First-principles data

Compound & Symmetry & Case & Method & Cell volume per atom [Å³/atom] & experiment \\
\hline
Pd5Se8 & P-1, #2 & - & r²SCAN & 25.0 & - \\
FeAlGe & I4mm & - & r²SCAN & 13.1 & - \\
Mo8Ga41 & R-3 & - & r²SCAN & 17.3 & volume = 17.43 Å³/atom (300 K, diffraction) \\
AgCuS (copper silver sulfide) & Pnma, #62 & - & r²SCAN & 17.8 & AgCuS (Pmc21): volume = 17.58 Å³/atom (13 K, diffraction) \\
LaCu & Pnma & no spin & r²SCAN & 24.6 & - \\
Ti16Fe31Ga16 & I-43m, #217 & spin polarisation off & r²SCAN & 12.2 & - \\
Zr5CuSb3 & P6_3/mcm, #193 & - & r2SCAN+rVV10 & 20.6 & - \\
BaCuSeF & P4/nmm, #129 & - & r²SCAN & 20.4 & - \\
Pd4Si & Cmmm, #65 & - & r²SCAN & 15.2 & - \\
HgNi7C32O32 & R3, #146 & - & r2SCAN+rVV10 & 16.8 & - \\
Pd15AuSb4 & P4/mmm & - & r²SCAN & 16.1 & - \\
La8NbV7O32 & P1, #1 & - & HSE06 & 14.0 & - \\